Simulation summary

compound, symmetry, system, experiment, functional, remark, result
orthorhombic Co2Ag3Ir3, "Amm2, no. 38", using the Co2Ag3Cu3 cell parameters, -, HSE06, -, density of states within about 0.2 eV of the Fermi level 0.380 states/eV per atom; spin polarisation near the Fermi level -28.15 %; largest spin moment on one atom 2.316 μB
orthorhombic Ga4AlAs2Sb3, "Imm2, no. 44", -, -, PBEsol, doubtful: the gap is so narrow that the bands may be crossed or inverted, calculated smallest direct gap 0.046 eV
B1 PuSb, -, -, saturation moment per atom = 0.335 μB (magnetization along the easy [100] axis), HSE06, -, magnetic moment 2.54 μB per atom
rhombohedral KUF6, "R-3, no. 148", -, -, HSE06, -, largest spin moment on one atom 1.074 μB
orthorhombic Sc2Ni2Ge3, "Cmcm, no. 63", (001)-plane biaxial strain: -0.5%, -, r2SCAN, -, longest distance from Ni to its first shell of neighbours 2.879 Å; strain normal to the (001) plane 0.334 %
monoclinic Hf5Ir, "C2/m, no. 12", -, -, LDA, -, volume 19.0 Å³ per atom
monoclinic W2Ru2Cu3Ni, "Cm, no. 8", -, -, r2SCAN, -, density 13.07 g/cm³; mean distance to the nearest neighbour 2.549 Å; lattice constant a 7.239 Å; lattice constant b 7.944 Å; lattice constant c 7.236 Å; β of the conventional cell 90.02 °
Cr2TaMoC4, Pmm2, +1.5% uniaxial strain along [010], -, r2SCAN, -, longest distance from Ta to its first shell of neighbours 2.252 Å; mean transverse strain -0.325 %